When the (001) face of monoclinic ordered Zr0.5Ti0.5O2 (P2/c) (10.2 Å thick film) is calculated with LDA, the calculated E_gap is 2.22 eV. In experiments on bulk Zr0.5Ti0.5O2 (alloy, Pbcn), the band gap is 3.65 eV (diffuse reflectance at room temperature). When monoclinic Ge9SnSi2 (Cm) is calculated with HSE06, the calculated E_gap is 0.34 eV. We ran PBE on the (100) face of orthorhombic SnGeSi (Ima2) (H-passivated thin film, t = 4.1 Å) and found that its calculated E_gap is 1.85 eV. We ran r2SCAN on NaCl-type SnS and found that its calculated E_gap is 0.00 eV. Measurements on SnS (orthorhombic, Pnma) find a band gap of 1.1 eV (approximate).